Ru$_{3}$Ir$_{2}$PdNi$_{6}$ (Pmm2), on the lattice of Fe3Ir2PdNi6 | DFT (r2SCAN) | DOS within ~0.4 eV of E$_{F}$: 1.385 states/eV per atom
BaCaCu$_{8}$As$_{4}$ (C2/m) | MACE-MPA-0 (machine-learned potential) | arithmetic mean of the Voigt and Reuss shear moduli: 14.15 GPa | Hill-averaged Young's modulus: 38.94 GPa | Hill-averaged Poisson ratio: 0.376 | v$_{L}$ (polycrystal): 3.325 km s⁻¹ | aggregate shear-wave velocity V$_{S}$: 1.481 km s⁻¹ | Θ$_{D}$ (elastic): 189.4 K
TaNb2C (Cmmm) | DFT (PBEsol) (remark: without LO-TO splitting) | maximum zone-center phonon frequency (no LO-TO splitting): 763 cm⁻¹
Zr$_{2}$Ag$_{2}$Mg$_{3}$Sn (Fmmm) | hybrid DFT (HSE06) | calculated band gap E$_{g}$: 0.0 eV
C$_{10}$H$_{10}$Cl$_{4}$N$_{2}$Pt (C2/m), at 2 GPa | MACE-MPA-0+D3(BJ) (machine-learned potential) | V/N: 11 Å^3/atom [measured: C10H10Cl4N2Pt (C2/m) at ambient pressure: volume = 11.74 Å³/atom (173 K, diffraction)]
Ruddlesden–Popper K3Cd2F7 (I4/mmm) | DD-RSH-CAM | calculated smallest direct gap: 10.73 eV | median optical transition energy: 21.40 eV
Ni$_{3}$AuO (Pm$\bar{3}$m) | RPA@PBEsol (remark: doubtful: it includes the strain energy of another functional's geometry) | enthalpy of formation: -0.2 eV atom⁻¹
LiScPdGe (P$\bar{4}$3m), -1.5% biaxial strain in the (111) plane | PBEsol+DMFT | max. long-lived d moment (PM state): 0.000 Bohr magnetons | instantaneous d-shell moment (maximum over sites): 0.782 Bohr magnetons | quasiparticle mass enhancement: 1.003
Cs$_{2}$LiYI$_{6}$ (Fm$\bar{3}$m), +2% uniaxial strain along [110] | B1WC | calculated smallest direct gap: 3.980 eV | strain energy: 0.939 meV/atom | uniaxial stress σ (positive in tension): 0.399 GPa
CBr3F3Ge (C2/m) | r2SCAN+rVV10 | CBM effective mass: 1.67 m₀
FeMnPt$_{3}$Ni (P4mm), at 4 GPa | DFT (r2SCAN) (remark: not the ground state) | net magnetization: 1.5 Bohr magnetons per atom
CdSn2Se3 (I4/mmm) | MACE-MPA-0 (machine-learned potential) | V/N: 26 Å^3/atom